Calculated properties

Compound; Symmetry; System; observed; Method; Remark; ΔEf [eV per atom]
Ge2Bi2Te5; P1, No. 1; P1 order with 61% unlike pairs; Ge2Bi2Te5 (P-3m1): formation enthalpy = -210 kJ/mol (powder, 298 K, EMF of concentration cells); LAK; doubtful: it includes the strain energy of another functional's geometry; 0.00
GePb6C6Sn; R3m, No. 160; -; -; optB88-vdW; -; 1.20
AgPS; Pnma; -; -; r²SCAN; -; -0.17
HgCdSSe; Pmm2, No. 25; -; -; PBEsol; -; -0.37
Mg4Na2KCsP4; I4mm, No. 107; -; -; r²SCAN; -; -0.74
TlNi3Y2Ge4; P-4m2, No. 115; -; -; vdW-DF-cx; doubtful: it includes the strain energy of another functional's geometry; -0.49
Ga3IrCe; I4mm, No. 107; -; -; MS1; doubtful: it includes the strain energy of another functional's geometry; -0.66
Li2CdGeTe4; I-42m; -; -; PBEsol; -; -0.45